Task: estimate the SCAN result for Li3Fe3PdO8 [R-3m].
Answer: largest on-site spin moment 4.127 μ_B

Q: What does r²SCAN give for CuO6Sr2Te [No. 87] (under biaxial strain of +1.6% in the (001) plane)?
A: The largest on-site spin moment is 0.685 μ_B, the strain energy E_s is 4.009 meV/atom and the half-trace of the in-plane stress tensor (compression negative) is 3.229 GPa.
In the lab, unstrained CuO6Sr2Te (I4/m) shows an ordered moment of 0.69 μB (for Cu, at 1.5 K, by neutron diffraction).

Task: estimate the LDA result for orthorhombic CrVO4 [Cmcm].
Answer: largest on-site spin moment 2.272 μ_B
Experiment gives it an ordered moment of 2.1 μB (CrVO4 type, for Cr, neutron diffraction).

Task: estimate the GGA-PBE result for spinel Cr2FeS4 (under biaxial strain of -0.5% in the (001) plane) (remark: not the ground state).
Answer: largest on-site spin moment 3.132 μ_B, strain energy E_s 0.427 meV/atom and half-trace of the in-plane stress tensor (compression negative) -0.608 GPa
Measurements on Cr2FeS4 (Fd-3m) find an ordered moment of 4.2 μB (for Fe, at 4.2 K, by neutron diffraction, on a powder).

Task: estimate the GGA-PBE result for Al4Mn [No. 229].
Answer: largest on-site spin moment 1.020 μ_B

Task: estimate the r²SCAN result for Cr4Mg5O15Zr [No. 25].
Answer: largest on-site spin moment 2.020 μ_B

Q: What does r²SCAN give for CoO6Sr2Tl2 [No. 64]?
A: The largest on-site spin moment is 2.490 μ_B.

Task: estimate the r²SCAN result for Cr6MoO16Sr4 [No. 5].
Answer: largest on-site spin moment 2.750 μ_B

Task: estimate the LDA result for LiMoO8P2 [No. 14] (-1.5% [100] uniaxial strain).
Answer: largest on-site spin moment 0.766 μ_B

Q: What does r²SCAN give for FeO6RuTi2 [No. 146]?
A: The largest on-site spin moment is 3.676 μ_B.

Task: estimate the PW91 result for CrF12K4Pt [No. 166].
Answer: largest on-site spin moment 1.884 μ_B

Task: estimate the PBE+U result for GdRbSe4Si [No. 19].
Answer: largest on-site spin moment 6.880 μ_B